Simulation summary

| Crystal | Symmetry | System | Functional | Result | experiment |
|---|---|---|---|---|---|
| CuPbSiP3 | Cm, #8 | - | PET-OMat-S (machine-learned potential) | mean atomic volume 21 Å^3/atom | - |
| IrAlO4 | Pmmm, #47 | Pmmm site ordering, fraction of unlike pairs = 0% | MACE-MPA-0 (machine-learned potential) | total energy with respect to the I41md-ordered phase 91.65 meV/atom | - |
| Ag2Ni | P-3m1 | - | PBEsol | bulk elastic modulus 144 GPa | - |
| Mg3Cd2Zn3O8 | Cm | - | PBEsol | E_f -1.8 eV per atom | - |
| Sn3Cl2Br4 | P-3m1, #164 | - | r2SCAN+rVV10 | onset of the high-absorption region (α ≥ 10/μm) 3.318 eV; reflectance at 589 nm 18.50 %; RI at 589 nm 2.509; extinction coefficient κ (λ = 589 nm) 0.000; RI at 193 nm 1.575; extinction coefficient κ (λ = 193 nm) 1.827 | - |
| Nb2MoO8 | Cmm2, #35 | under biaxial strain of +1% in the (001) plane | PBEsol | hole eff. mass (directional harmonic avg.) 2.465 m_e; average in-plane stress (tensile positive) 4.771 GPa | - |
| CdTeMoO6 | P21212, #18 | constrained to the CoTeMoO6 lattice | evGW@r2SCAN | theoretical electronic band gap 5.1 eV | unstrained CdTeMoO6 (tetragonal, P-421m): band gap = 3.59 eV |
| CaIrO3-type magnesium metasilicate | - | at 4.5 GPa | PET-OMat-S (machine-learned potential) | mean atomic volume 8 Å^3/atom | MgSiO3 (Pbca) at ambient pressure: volume = 10.41 Å³/atom (diffraction) |
| Ca2Pt2Zn | Immm, #71 | - | PBEsol | ΘD (elastic) 255.3 K | - |
| ordered SbScSe1.5Te1.5 | R3m, #160 | under biaxial strain of -1.5% in the (0001) plane | HSE06+D3 | mean atomic volume 27 Å^3/atom | - |
| TaSn2S6 | R-3, #148 | sheared by +1.5% between the [11-20] and [0001] axes | rVV10 | DOS within ~0.2 eV of EF 0.256 states/eV per atom; total energy per atom referenced to zero strain 0.151 meV/atom; shearing stress 0.135 GPa | - |
| Cr2TiVN4 | Cm, #8 | - | PET-OMat-S (machine-learned potential) | bulk elastic modulus 250 GPa | - |
| Mg3Sc4Al | P4/mmm, #123 | - | rVV10 | DOS within ~0.2 eV of EF 0.974 states/eV per atom | - |
| Ta4HfW5 | P4/mmm, #123 | - | PET-OMat-S (machine-learned potential) | elastic stiffness constant C44 55.19 GPa; νH 0.377; isotropic aggregate VP 4.115 km/s; polycrystalline transverse sound velocity 1.829 km/s; ΘD (elastic) 237.2 K | - |
| Ta5VCr2 | I4/mmm, #139 | under biaxial strain of +4.5% in the (110) plane | HSEsol | mean atomic volume 16 Å^3/atom | - |
| ordered Cd0.25Hg0.75S0.5Te0.25Se0.25 | Imm2, #44 | Imm2 site ordering, fraction of unlike pairs = 100% | Stillinger-Weber (force field) | polycrystalline transverse sound velocity 1.737 km/s; ΘD (elastic) 191.3 K | - |